DFT results

| Crystal | Symmetry | Case | Method | Volume [Å^3/atom] | observed |
|---|---|---|---|---|---|
| Cd5HgS6 | Cm | - | PBE | 26.2 | - |
| Cu2Ti3TeP6O24 | #146 | +1.5% biaxial strain in the (0001) plane | PBEsol | 12.9 | - |
| Tl3NbSe4 | #217 | - | SevenNet-0 (machine-learned potential) | 32.5 | - |
| wurtzite indium nitride | - | - | PW91 | 16.4 | volume 15.39 Å³/atom (diffraction) |
| PdCoO2 delafossite | - | at 12 GPa | optB88-vdW | 10.0 | - |
| Nb2V2GaC3 | #194 | - | PBE | 11.8 | - |
| BaSn2O3 | P4/nmm | - | rev-vdW-DF2 | 22.4 | - |
| CaZnAsF | P-6m2 | at 6 GPa | PBEsol | 22.0 | - |